rev-vdW-DF2 gives chromium(III) oxide chloride in Pmmn a ΔE_f of -1.72 eV/atom. Experimentally, it has a formation enthalpy of -139 kcal/mol.

r²SCAN+D3(BJ) predicts that HfZr₃NbN₅ in I4mm has a ΔE_f of -1.84 eV/atom.

PET-OMAD-S (machine-learned potential) predicts that NaLiMg₄In₂Se₈ in Pm has a ΔE_f of -0.98 eV/atom.

HSE06 hybrid DFT gives RbCl₃ in P1̄ a ΔE_f of -1.03 eV/atom.

GGA-PBEsol predicts that Ba₂SrS₃ in P3̄m1 has a ΔE_f of -2.17 eV/atom.

DFT-LDA gives Ni2SnS4 in Fd-3m a ΔE_f of -0.45 eV/atom.

GGA-PBEsol predicts that Sc₃Sn₅ in P6̄2m has a ΔE_f of -0.47 eV/atom.

GGA-PBEsol predicts that HfZrGe in P6̄2m has a ΔE_f of -0.69 eV/atom.

r2SCAN meta-GGA predicts that SrPt₂GaAl in I4̄m2 has a ΔE_f of -0.98 eV/atom.

GGA-PBEsol gives K2ZrCl4Br2 in I4/m a ΔE_f of -1.91 eV/atom.

HSE06 hybrid DFT predicts that Ag₃Sn in P6₃/mmc (remark: doubtful: it includes the strain energy of another functional's geometry) has a ΔE_f of -0.02 eV/atom. In the lab, Ag3Sn (Pmmn) shows a formation enthalpy of -18.8 kJ/mol, or -0.0486 eV per atom (extrapolated from measurements at 327 to 427 K, at 298 K, by electromotive force measurements).

r²SCAN+rVV10 predicts that RbCl₂F in P4/mmm has a ΔE_f of -1.60 eV/atom.

r2SCAN meta-GGA predicts that Ta₂RuAl₃ in P6₃/mmc has a ΔE_f of -0.50 eV/atom.

SG4 gives Sr₄Ca₂SSe₃Te₂ in C2/m a ΔE_f of -1.84 eV/atom.

r2SCAN meta-GGA gives Ag₂CuInSe₄ in I4̄2m a ΔE_f of -0.25 eV/atom.

PET-OMAD-S (machine-learned potential) gives scandium monogermanide in I4₁/amd a ΔE_f of -0.90 eV/atom.